DFT-LDA run on Co4MgGe (P-6m2), at 15 GPa finished: net magnetic moment μ = 0.49 μ_B/atom
WC run on Mn-Ga compound MnGa (#123), on the lattice of TiGa finished: net magnetic moment μ = 1.45 μ_B/atom
DFT (PBE) run on CoMn3Te4 (C2/m) finished: net magnetic moment μ = 0.35 μ_B/atom
DFT (PBEsol) run on HfVO4 (Pc), -0.75% biaxial strain in the (010) plane finished: net magnetic moment μ = 0.17 μ_B/atom
DFT (PBE) run on iron phosphide (Fe4P) (#221) finished: net magnetic moment μ = 1.96 μ_B/atom
DFT (PBE) run on TiCoAgAl (P4mm) finished: net magnetic moment μ = 0.18 μ_B/atom
RPBE run on Ti-Fe-Co compound TiFe3Co2 (#65) (remark: doubtful) finished: net magnetic moment μ = 1.57 μ_B/atom
DFT (PBE) run on Mn-Fe-Co-Ni compound MnFeCo3Ni3 (#99) finished: net magnetic moment μ = 1.53 μ_B/atom
DFT-LDA run on MoVS2Se2 (#156) finished: net magnetic moment μ = 0.00 μ_B/atom
DFT (PBE) run on Fe5B2Si (#140), -2.4% biaxial strain in the (001) plane finished: net magnetic moment μ = 1.03 μ_B/atom [lab value: Fe5B2Si (I4/mcm): net moment 1.13 μB/atom (at 5 K, from the magnetisation in 5 T, on a polycrystal)]
LAK run on Sb2AlFeO6 (Pmm2), on the lattice of Sb2RuFeO6 finished: net magnetic moment μ = 0.50 μ_B/atom
AM05 run on AuMnSb (I-4m2) finished: net magnetic moment μ = 0.00 μ_B/atom
DFT (PBEsol) run on indium gallium titanium antimonide (InGa2TiSb4) (#25), on the lattice of InGa2AlSb4 finished: net magnetic moment μ = 0.12 μ_B/atom
DFT (PBE) run on Zr-Ti-Cr-Fe compound ZrTiCr2Fe2 (#38), -2% biaxial strain in the (010) plane finished: net magnetic moment μ = 0.27 μ_B/atom
DFT (PBE) run on Fe-Co compound Fe4Co3 (#166) finished: net magnetic moment μ = 2.16 μ_B/atom
DFT (PBE) run on cadmium cobalt oxide (CdCoO2) (#115), +0.5% uniaxial strain along [110] finished: net magnetic moment μ = 0.00 μ_B/atom
DFT (PBEsol) run on NiAs-type MnSb (P63/mmc) finished: net magnetic moment μ = 1.44 μ_B/atom [lab value: saturation moment per atom 1.75 μB (0 K)]
DFT (PBEsol) run on dicobalt silicide (#58), on the lattice of Pd2Si finished: net magnetic moment μ = 0.72 μ_B/atom
DFT (PBE) run on ReSSe (#187), on the lattice of WSSe finished: net magnetic moment μ = 0.02 μ_B/atom
WC run on Ag-Co-Pb compound Ag2CoPb (#225) (remark: not the ground state) finished: net magnetic moment μ = 0.42 μ_B/atom
AM05 run on InCrCN (#123), on the lattice of InTiCN finished: net magnetic moment μ = 0.60 μ_B/atom
DFT (PBE) run on MnFeNi6 (P4/mmm), +2% biaxial strain in the (001) plane finished: net magnetic moment μ = 1.24 μ_B/atom
r2SCAN meta-GGA run on strontium iron aluminum oxide (SrFe2Al2O7) (#15) finished: net magnetic moment μ = 0.00 μ_B/atom
DFT (PBEsol) run on B2 cobalt monosilicide (remark: doubtful) finished: net magnetic moment μ = 0.25 μ_B/atom